{"formula": "Sr2SnAs2", "sg": "Immm", "xc": "PET-OMAD-S (machine-learned potential)", "atomic volume [Å^3/atom]": 26.8}
{"formula": "CoPd", "sg": "P4/nmm", "xc": "DFT-LDA", "atomic volume [Å^3/atom]": 12.2}
{"formula": "C6H8N8O8", "sg": "C2/m", "case": "at 1.5 GPa", "xc": "r2SCAN+D3(BJ)", "atomic volume [Å^3/atom]": 8.8, "observed": "C6H8N8O8 (C2/m) at ambient pressure: volume = 9.69 Å³/atom (294 K, diffraction)"}
{"formula": "MgCd2Zn3S6", "sg": "P3m1", "case": "P3m1 atomic arrangement with 14% mixed pairs", "xc": "HSE", "atomic volume [Å^3/atom]": 22.0}
{"formula": "Li2SrGeSe4", "sg": "I-42m", "case": "at 1 GPa", "xc": "SCAN", "atomic volume [Å^3/atom]": 23.6}
{"formula": "Ba5YC6", "sg": "C2/m", "case": "at 1 GPa", "xc": "GGA-PBEsol", "atomic volume [Å^3/atom]": 21.7}
{"formula": "Nb3In", "sg": "P6_3/mmc", "xc": "r²SCAN", "atomic volume [Å^3/atom]": 18.9, "observed": "Nb3In (Pm-3n): volume = 18.64 Å³/atom (diffraction)"}
{"formula": "YZrPt6", "sg": "P4/mmm", "xc": "GGA-PBEsol", "atomic volume [Å^3/atom]": 16.4}
{"formula": "PS2", "sg": "P42nm", "xc": "r2SCAN+D3(BJ)", "atomic volume [Å^3/atom]": 29.2}
{"formula": "Co4CN", "sg": "Fdd2", "xc": "PET-OMat-S (machine-learned potential)", "atomic volume [Å^3/atom]": 9.1}
{"formula": "BaFe2Ga5", "sg": "Immm", "xc": "r²SCAN", "atomic volume [Å^3/atom]": 19.1}
{"formula": "PH4Br", "sg": "P4/nmm", "xc": "DFT-LDA", "atomic volume [Å^3/atom]": 11.5}
{"formula": "ordered Cd0.75Zn0.25S", "sg": "R-3m", "case": "at 12 GPa", "xc": "PBEsol+D3", "atomic volume [Å^3/atom]": 16.6}
{"formula": "Cs2NaSbBr6", "sg": "Fm-3m", "xc": "HSE", "atomic volume [Å^3/atom]": 37.4}
{"formula": "CaCoNiGe2", "sg": "I-4m2", "case": "-1% biaxial strain in the (001) plane", "xc": "r²SCAN", "atomic volume [Å^3/atom]": 16.1}
{"formula": "Hg3Zn5S5Se3", "sg": "P3m1", "xc": "MACE-MPA-0 (machine-learned potential)", "atomic volume [Å^3/atom]": 23.9}
{"formula": "C4H9NO4S", "sg": "Pc", "xc": "SevenNet-l3i5+D3(BJ) (machine-learned potential)", "atomic volume [Å^3/atom]": 9.5, "observed": "volume = 9.66 Å³/atom (133 K, diffraction)"}
{"formula": "Cs4Ca2Cl4IBr3", "sg": "Amm2", "case": "under uniaxial strain of -1% in the [010] direction", "xc": "r²SCAN", "atomic volume [Å^3/atom]": 38.6}
{"formula": "C4H6Cl10Ge4", "sg": "P-1", "case": "under uniaxial strain of +1% in the [010] direction", "xc": "r2SCAN+D3(BJ)", "atomic volume [Å^3/atom]": 19.4}
{"formula": "SrLa2Te2F4", "sg": "I4/mmm", "case": "under uniaxial strain of +1% in the [001] direction", "xc": "r²SCAN", "atomic volume [Å^3/atom]": 21.3}
{"formula": "FeCo2Sn", "sg": "P4/mmm", "case": "+0.8% biaxial strain in the (001) plane", "xc": "r²SCAN", "atomic volume [Å^3/atom]": 13.5}
{"formula": "Ta6WPd", "sg": "I4/mmm", "xc": "HSE", "atomic volume [Å^3/atom]": 17.3}
{"formula": "Ruddlesden–Popper Sr3Ti2O7", "sg": "I4/mmm", "xc": "rigid-ion Morse (force field)", "atomic volume [Å^3/atom]": 13.1, "observed": "volume = 12.92 Å³/atom (diffraction)"}
{"formula": "Pb2CdZnSe4", "sg": "Pm", "xc": "HSE", "atomic volume [Å^3/atom]": 32.1}